First-principles data

We ran PBEsol on Nb4O5 (I4/m, tetragonal) and found that its computed bandgap is 0.00 eV.
When LiInGeSe4 (I-4, tetragonal) is calculated with HSE06, the computed bandgap is 2.87 eV.
When Cu2ZnGeO4 (C2/m) is calculated with HSE06, the computed bandgap is 1.99 eV.
When Li5Zn2N3 (R3m, rhombohedral) is calculated with HSE06, the computed bandgap is 1.21 eV.
We ran HSE06 on AgNbO2F2 (Cmmm, orthorhombic) and found that its computed bandgap is 2.71 eV.
When monoclinic zinc tungstate is calculated with an optimally tuned hybrid with spin-orbit coupling, the computed bandgap is 4.82 eV.
When AgGaP2S6 (C2, monoclinic) is calculated with HSE06, the computed bandgap is 2.00 eV.
We ran HSE06 on RbBiS2 (R-3m, rhombohedral) and found that its computed bandgap is 2.05 eV. As measured, RbBiS2 (R-3m) has a band gap of 1.36 eV (300 K, thermal gap).
When K2CdOsO6 (Fm-3m) is calculated with HSE06, the computed bandgap is 2.39 eV.
When GdAg12Cd5GaSn5Te12Se12 (P1, triclinic) is calculated with HSE06, the computed bandgap is 0.56 eV.
We ran HSE06 on Sr7O(AsO4)4 (R-3m, rhombohedral) and found that its computed bandgap is 4.98 eV.
We ran r2SCAN on InTe (indium monotelluride) (C2/m, monoclinic) and found that its computed bandgap is 1.45 eV. In experiments on InTe (tetragonal TlSe-type, I4/mcm), the band gap is 0.4 eV (77 K, scanning tunnelling spectroscopy).
We ran r2SCAN on CrIr3 (I4/mmm, tetragonal) and found that its computed bandgap is 0.00 eV.
We ran HSEsol on BeNiF6 (R-3, rhombohedral) and found that its computed bandgap is 3.80 eV.
We ran HSE06 on CaMgZr2N4 (R3m) and found that its computed bandgap is 1.70 eV.
When Na3TeF (Pm-3m, cubic) is calculated with HSE06, the computed bandgap is 3.28 eV.
When YScO3 (P63cm) is calculated with HSE06, the computed bandgap is 4.87 eV. In experiments on YScO3 (phase not stated), the band gap is 5.8 eV (film, co-sputtered on Ge).
We ran r²SCAN+rVV10 on Fr2O (francium oxide) (R-3m, rhombohedral) and found that its computed bandgap is 1.05 eV.
When Li2SnO3 (lithium stannate) (C2/c, monoclinic) is calculated with G0W0 with spin-orbit coupling, the computed bandgap is 5.39 eV.
When Mg2Zn2As2Te (R-3m, rhombohedral) is calculated with HSE06+D3, the computed bandgap is 0.88 eV.
When Cu16RuSi7O24 (P1, triclinic) is calculated with B3LYP, the computed bandgap is 1.63 eV.
We ran HSE06 on Ba2SrIn2O6 (C2/c) and found that its computed bandgap is 3.95 eV.
We ran HSEsol on Ba16Ag15Sb15PH (Amm2, orthorhombic) and found that its computed bandgap is 0.45 eV.
We ran HSE06 on GaCr2RhO6 (R3, rhombohedral) and found that its computed bandgap is 3.76 eV.
We ran r2SCAN on K4SnF3 (I-43m) and found that its computed bandgap is 2.45 eV.
When MgZrF6 (P21/c) is calculated with HSE06, the computed bandgap is 9.23 eV.
When Sr2Sc2GeO3 (P4/nmm) is calculated with r2SCAN, the computed bandgap is 0.00 eV.
We ran HSE06 on LiMgInTeO6 (Pna2_1, orthorhombic) and found that its computed bandgap is 3.69 eV.
We ran HSE06 on TlAlAs2S5 (P1, triclinic) and found that its computed bandgap is 2.46 eV.
When Ag2HgSnSe3S (Cm, monoclinic) is calculated with HSE06, the computed bandgap is 0.60 eV.
When Ba2Ag2ZnO2Se2 (Cmce) is calculated with HSE06, the computed bandgap is 2.02 eV.
When Cu2HgSnTe2Se2 (C2, monoclinic) is calculated with HSE06, the computed bandgap is 0.37 eV.